| Compound | Symmetry | Functional | Atomic volume [Å3/atom] | experimental value |
|---|---|---|---|---|
| LuGaF₆ | R-3, no. 148 | r²SCAN | 14.6 | - |
| beta-SeO₂ | - | optB86b-vdW | 14.2 | SeO2 (P42/mbc): volume 14.75 Å³/atom (286 K, diffraction) |
| β-MoGe2 | I4/mmm | r²SCAN | 15.0 | MoGe2 (Pnma): volume 15.65 Å³/atom (diffraction) |
| OsGaAl | P4/nmm, no. 129 | r²SCAN+rVV10 | 13.8 | - |
| Li₅NbSi₂O₉ | P1, no. 1 | r²SCAN | 11.1 | - |
| WTeO₅ | P2₁, no. 4 | r²SCAN+rVV10 | 14.8 | - |
| Ba₄Sb₂O | I4mm, no. 107 | r²SCAN | 36.7 | Ba4Sb2O (I4/mmm): volume 33.55 Å³/atom (diffraction) |
| ICl | Cmcm | rev-vdW-DF2 | 33.8 | ICl (P21/c): volume 35.72 Å³/atom (diffraction) |
| 1T'-TaTe2 | C2/m | optB86b-vdW | 26.3 | volume 26.32 Å³/atom (diffraction) |
| Li₂HgIn | Fm-3m, no. 225 | r²SCAN | 18.3 | - |
| Li₂PtP | F-43m, no. 216 | r²SCAN | 12.4 | - |
| Cu₂MgSiTe₄ | P-42m, no. 111 | r²SCAN+rVV10 | 27.4 | - |